Simulation summary

1. AcTiO3 (space group Pm-3m): r2SCAN volume 12.8 Å³/atom
2. B2 Os4 Ta3 W1 (space group P4/mbm, #127): PBE net magnetic moment 0.00 μB/atom
3. molybdenum phosphide (space group I41md, #109): r2SCAN volume 14.4 Å³/atom; vs experiment: MoP (P-6m2): volume = 14.35 Å³/atom (diffraction)
4. Cd1 Ga4 S1 Sb4 (space group R3m, #160): HSE06 computed least direct gap 0.76 eV
5. Cs1 Lu1 O2 (space group P4/nmm, #129): r2SCAN+rVV10 net magnetic moment 0.00 μB/atom
6. lanthanum oxytelluride (space group I4/mmm, #139): HSE06 bulk modulus in HSE06 72 GPa, shear modulus in HSE06 36 GPa, Young's modulus in HSE06 93 GPa
7. vanadium monoxide (space group P3m1, #156): r2SCAN+U density 5.51 g/cm³, energy above competing phases 45 meV/atom; vs experiment: VO (rock-salt, Fm-3m): density = 5.758 g/cm³ (287 K)
8. Ni1 Rh1 (space group I41/amd, #141): r2SCAN computed band gap 0.00 eV
9. barium titanate (space group Cmcm, #63): r2SCANh formation energy -3.37 eV/atom; vs experiment: BaTiO3 (P4mm): formation enthalpy = -1660 kJ/mol (298 K, Barin's thermochemical tables)
10. Br6 Mg2 Zr1 (space group P3m1, #156): HSE06 with spin-orbit coupling band gap with spin-orbit coupling in HSE06 1.55 eV, spin splitting at the valence edge in HSE06 106 meV, spin splitting at the conduction edge in HSE06 1 meV, valley splitting of the valence edge in HSE06 106 meV, excess of the least direct gap over the band gap with spin-orbit coupling in HSE06 0.21 eV
11. Cu3 Fe4 Na1 O12 (space group Im-3, #204): r2SCAN volume 9.2 Å³/atom
12. L12 Ni3Cu: r2SCAN density 9.30 g/cm³, energy above competing phases 54 meV/atom, cohesive energy 4.41 eV/atom, states at Fermi level 0.83 per eV per atom
13. PdPtAu (space group P4/nmm): r2SCAN net magnetic moment 0.21 μB/atom
14. Li10 O15 Si2 Ti3 (space group Cc, #9): r2SCAN density 2.68 g/cm³, cohesive energy 5.50 eV/atom
15. fresnoite (Ba2TiSi2O8): evGW0 from r2SCAN least direct gap by evGW0 7.53 eV
16. ordered K0.5Na0.5MnO2 (space group P21, #4): r2SCAN+U+rVV10 net magnetic moment 0.00 μB/atom
17. MnO(OH) (space group Pmn21): r2SCAN+rVV10 computed least direct gap 1.41 eV
18. VTcF6 (space group R-3): HSE06+D3 computed least direct gap 1.65 eV, density 4.07 g/cm³
19. Fe3Zn (space group Cmmm): r2SCAN (remark: the magnetic order is undecided) net magnetic moment 0.00 μB/atom
20. B2 Ca1 Co2 (space group Cccm, #66): r2SCAN formation energy -0.31 eV/atom
21. Hg1 K2 O4 Si1 (space group I-4, #82): r2SCANh computed least direct gap 3.62 eV, density 4.87 g/cm³, energy above competing phases 38 meV/atom
22. Co4 Ni5 S8 (space group F-43m, #216): PBE formation energy -0.41 eV/atom
23. Mn1 Ni1 Si1 (space group F-43m, #216): r2SCAN largest atomic moment 3.28 μB, magnetisation 0.91 T, size of the spin polarisation at Fermi level 21 %, lead of parallel spins over the best other order 145 meV per magnetic atom; vs experiment: Mn1 Ni1 Si1 (Pnma): saturation moment per atom = 0.8733 μB (saturation magnetization)
24. Sc1 Te2 Tl1 (space group I4/mcm, #140): r2SCAN+rVV10 net magnetic moment 0.00 μB/atom